Calculated properties

rev-vdW-DF2 gives Mo1 S2 Ta1 Te2 (space group No. 187) (-1.6% uniaxial strain along [0001]) a computed band gap of 0.00 eV.

MACE-MPA-0 (machine-learned potential) predicts that ordered Hg₀.₈Mg₀.₂Se₀.₂Te₀.₈ (space group No. 82) (+0.75% uniaxial strain along [110]) has a volume of 35.4 Å³ per atom.

r2SCAN meta-GGA gives Ca3 Mn2 O7 (space group No. 63) a largest spin moment on one atom of 2.571 μB.

HSE06@PBE predicts that α-quartz GeO₂ has a computed smallest direct gap of 5.133 eV. When it is measured, the band gap is 6.6 eV (hexagonal, quartz type).

PBE+U predicts that Ca2 Ge2 Mn1 O8 (space group No. 100) has a computed gap between filled and empty bands at the mesh's k-points, which can be wider than the band gap (0 if under 0.1 eV) of 1.52 eV.

GGA-PBE gives Hf1 N2 V1 (space group No. 47) (-1.5% biaxial strain in the (001) plane) a longest distance from N to its first shell of neighbours of 2.201 Å and a strain normal to the (001) plane of 0.530 %.

GGA-PBEsol gives Ge a shear modulus (Hill average) of 46.04 GPa, a Young's modulus (Hill average) of 113.0 GPa, an elastic constant C11 of 111.6 GPa, an elastic constant C44 of 58.93 GPa, a Poisson's ratio (Hill average) of 0.228 and a Vickers hardness (empirical estimate) of 6.952 GPa. As measured, it has a shear modulus of 52 GPa (300 K, sqrt(C44(C11-C12)/2) from single-crystal constants), a Young's modulus of 133 GPa (polycrystal, 298 K), a C11 of 128.9 GPa (single crystal, 298 K), a C44 of 67.1 GPa (diamond structure), a Poisson's ratio of 0.207 (isotropic average of measured elastic constants) and a Knoop hardness of 7.65 GPa.

PET-OMat-S (machine-learned potential) predicts that TaNb5N6 (space group P-6m2) has a formation energy of -1.08 eV per atom.